First-principles data

Li3AlH6 in R-3
functional: PBEsol
frequency of the lowest Γ-point optical mode (negative values denote imaginary frequencies): 188.4 cm⁻¹
relative permittivity ε_r (electronic contribution, averaged over directions): 3.982
long-wavelength index of refraction (isotropic average): 1.995
birefringence Δn (n_e − n_o): -0.040

WO3 in P4/nmm, -3% biaxial strain in the (001) plane, other dimensions held
functional: PBEsol
mean distance to the closest neighbouring atom: 1.806 Å
shortest center-to-vertex distance in the O coordination polyhedron: 1.754 Å
d_max from O to its first coordination shell: 1.858 Å

GeTi2SnO6 in Fm-3m
functional: PBEsol
remark: doubtful
electron effective mass m*: 0.61 mₑ

InGaAl2Sb4 in R3m
functional: SevenNet-l3i5 (machine-learned potential)
second-order elastic constant C44: 13.70 GPa

BaPbTi2O6 (barium lead titanium oxide) in Pmm2
functional: LDA
calculated band gap E_g: 2.0 eV

PbIn2O4 in Ama2, +1.5% shear strain between [001] and [010]
functional: HSE06@PBE
calculated min. direct gap: 3.647 eV

Sc-Nb-Mo-Fe compound ScNbMo2Fe2 in Imm2, -0.5% strain applied along the [010] axis
functional: SevenNet-l3i5 (machine-learned potential)
V/N: 16 Å³ per atom

CdZnAl4O8 in F-43m
functional: PBEsol
V/N: 10 Å³ per atom

Ba-Au compound BaAu5 in P6/mmm
functional: PET-OMAD-S (machine-learned potential)
V/N: 21 Å³ per atom
experiment: volume 21.23 Å³/atom (diffraction)

HfTaPd2Si4 (hafnium tantalum palladium silicide) in Pm, +1% isotropic strain within the (100) plane
functional: PBE
V/N: 16 Å³ per atom

Mg2HgZnO4 in P4/mmm, +0.5% biaxial strain in the (100) plane
functional: r2SCAN
calculated band gap E_g: 0.0 eV

Au-Al-Sn compound Au2AlSn in P-6m2, -2.25% axial strain along [0001] at fixed cross-section
functional: PBEsol
calculated band gap E_g: 0.0 eV

NaAsSeTe in P3m1
functional: PET-OMAD-S+D3(BJ) (machine-learned potential)
formation energy: -0.1 eV per atom

CdZnSe2 (cadmium zinc selenide) in P3m1
functional: PBEsol
frequency of the lowest Γ-point optical mode (negative values denote imaginary frequencies): 40.28 cm⁻¹

epsilon-bismuth oxide in Pccn, +0.5% isotropic strain within the (100) plane
functional: PBEsol
calculated band gap E_g: 2.3 eV
experiment: Bi2O3 (phase not stated): band gap 2.8 eV (n-type electrode)

TiVO4 in Pmn21, +1.5% biaxial strain in the (001) plane
functional: PBE
density of electronic states g(E) within roughly 0.4 eV on either side of the Fermi level: 0.352 states/eV per atom
spin polarization P close to the Fermi level: 96.59 %
max. atomic spin moment m_s: 0.985 μ_B

hafnium ditelluride in P-3m1
functional: PBE+D3(BJ)
density of electronic states g(E) within roughly 0.2 eV on either side of the Fermi level: 0.296 states/eV per atom
⟨v_F⟩: 5.143 10⁵ m/s

MnFe in P4/mmm
functional: PBEsol
remark: doubtful
V/N: 10 Å³ per atom

SnV4Ge5 (tin vanadium germanide) in Imm2, cell parameters taken from SnSi4Ge5
functional: PBEsol
remark: doubtful
mean distance to the closest neighbouring atom: 2.556 Å
average V-site bond length (4 nearest neighbors): 2.612 Å

Zn2PbP2 (zinc lead phosphide) in P-4m2
functional: PBE
ρ_calc: 6.601 g/cm³
mean distance to the closest neighbouring atom: 2.622 Å
lattice parameter along the a axis: 3.585 Å
length of lattice vector c: 7.828 Å
average Zn-site bond length (5 nearest neighbors): 2.558 Å

AlPb2TaO6 (aluminum lead tantalum oxide) in Pmm2
functional: PBE
formation energy: -2.2 eV per atom

SnCsClIBr in P4/mmm, +2.4% strain applied along the [100] axis
functional: PET-OMAD-S (machine-learned potential)
strain-induced change in total energy: 2.947 meV atom⁻¹
uniaxial stress (tension positive): 0.970 GPa

TiPtSe4 (titanium platinum selenide) in P-3m1
functional: GFN1-xTB (tight binding)
remark: doubtful: it relaxed to a cell whose proportions differ from the given one's by over 8%
density of electronic states g(E) within roughly 0.2 eV on either side of the Fermi level: 0.835 states/eV per atom

ZrSi3O8 in P3
functional: GLLB-SC
calculated min. direct gap: 8.941 eV

GeSiP2 in Cm, +4.5% isotropic strain within the (010) plane
functional: PET-OMat-S (machine-learned potential)
strain-induced change in total energy: 34.92 meV atom⁻¹
mean in-plane normal stress in the tension-positive convention: 6.609 GPa

Ru-Cu compound RuCu in Pm-3m, cell parameters taken from NiCu
functional: r2SCAN
density of electronic states g(E) within roughly 0.2 eV on either side of the Fermi level: 0.919 states/eV per atom
⟨v_F⟩: 4.798 10⁵ m/s

Hg3S2Se in P31m
functional: Stillinger-Weber (force field)
G_Hill: 22.25 GPa
VRH Young's modulus: 59.65 GPa
second-order elastic constant C11: 93.80 GPa
second-order elastic constant C12: 49.05 GPa
second-order elastic constant C13: 44.31 GPa
second-order elastic constant C33: 98.17 GPa

W-Mo-Fe compound W3MoFe8 in P3m1, -2% isotropic strain within the (10-10) plane
functional: PBE
remark: doubtful
density of electronic states g(E) within roughly 0.4 eV on either side of the Fermi level: 1.205 states/eV per atom
spin polarization P close to the Fermi level: 4.77 %
max. atomic spin moment m_s: 1.110 μ_B
strain-induced change in total energy: 15.38 meV atom⁻¹
mean in-plane normal stress in the tension-positive convention: -10.07 GPa

Li2PbHfSe4 (lithium lead hafnium selenide) in Pmm2, under 3 GPa
functional: PBEsol
V/N: 21 Å³ per atom

TiVGa5 in Pmc21
functional: r2SCAN
d_max from V to its first coordination shell: 2.755 Å

praseodymium nitride in Fm-3m
functional: r2SCAN
V/N: 16 Å³ per atom
experiment: volume 16.93 Å³/atom (diffraction)

Ge8S3Se4Te in Pm, shear strain of +4.5% between the [001] and [010] directions
functional: LDA
hole effective mass m_h* harmonically averaged over directions: 0.481 mₑ